DFT results

DFT (PBE) run on O8Sn3Ti (R-3) finished: E_f = -1.83 eV/atom
DFT (PBEsol) run on CSi2Sn (P31m) finished: E_f = 0.32 eV/atom
DFT (PBE) run on C40 niobium disilicide finished: E_f = -0.56 eV/atom; vs measured: formation enthalpy = -138.1 kJ/mol (hexagonal, 298 K)
DFT (PBEsol) run on lautite (CuAsS) (Pnma) finished: E_f = -0.19 eV/atom; vs measured: formation enthalpy = -64.11 kJ/mol (298 K, EMF with Cu+ solid electrolyte)
PET-OMat-S (machine-learned potential) run on AsSbSnZn (R3m) finished: E_f = -0.08 eV/atom
DFT (PBEsol) run on Mn3Sn (P6_3/mmc) finished: E_f = 0.10 eV/atom
DFT (PBEsol) run on InN4Sc3 (C2/m) finished: E_f = -1.73 eV/atom
SevenNet-l3i5 (machine-learned potential) run on Ta2O5 (Pmmn) finished: E_f = -2.84 eV/atom; vs measured: Ta2O5 (β): formation enthalpy = -489 kcal/mol (powder, 298.15 K, combustion bomb calorimetry)
PBE+D3(BJ) run on Mg2SSe6Si (R3), free-standing 2D crystal, 1L nanosheet finished: E_f = -0.46 eV/atom
DFT (PBE) run on K2PtCl6-type rubidium hafnium chloride finished: E_f = -2.03 eV/atom
r²SCAN+D3(BJ) run on Pt2S2Se4Sn (C2) finished: E_f = -0.49 eV/atom
SevenNet-0+D3(BJ) (machine-learned potential) run on antimony trisulfide (Pnma) finished: E_f = -0.40 eV/atom; vs measured: formation enthalpy = -158 kJ/mol (orthorhombic)
DFT (PBEsol) run on CNZr3 (R3c) finished: E_f = -1.15 eV/atom
DFT (PBEsol) run on IrRh2Sn (I4/mmm) finished: E_f = -0.16 eV/atom
DFT (LDA) run on S2SeTeZn4 (Pm) finished: E_f = -0.64 eV/atom
DFT (PBEsol) run on Ti2Pt2GeSi (R3m) finished: E_f = -0.94 eV/atom
DFT (PBEsol) run on Ge4MoNb (Pmc2_1) finished: E_f = -0.30 eV/atom
PET-MAD-S 1.6 (machine-learned potential) run on NbPdS6Ta (Cm) (remark: doubtful: it includes the strain energy of another functional's geometry) finished: E_f = -0.99 eV/atom
DFT (PBE) run on D019 MoCo3 (P63/mmc) finished: E_f = -0.06 eV/atom; vs measured: formation enthalpy = -21.2 kJ/mol (298 K, solid-electrolyte emf data)
DFT (PBE) run on AgCo (P-6m2) finished: E_f = 0.44 eV/atom
DFT (PBEsol) run on ZrTa2Si6 (C222) finished: E_f = -0.61 eV/atom
PET-MAD-S 1.6+D3(BJ) (machine-learned potential) run on Bi2BrCl5, sheet finished: E_f = -1.12 eV/atom
PET-OMat-S (machine-learned potential) run on CuGe2SrZn (I-4m2) finished: E_f = -0.38 eV/atom
MACE-MPA-0 (machine-learned potential) run on Ga3AlAs4 (Cm) finished: E_f = -0.39 eV/atom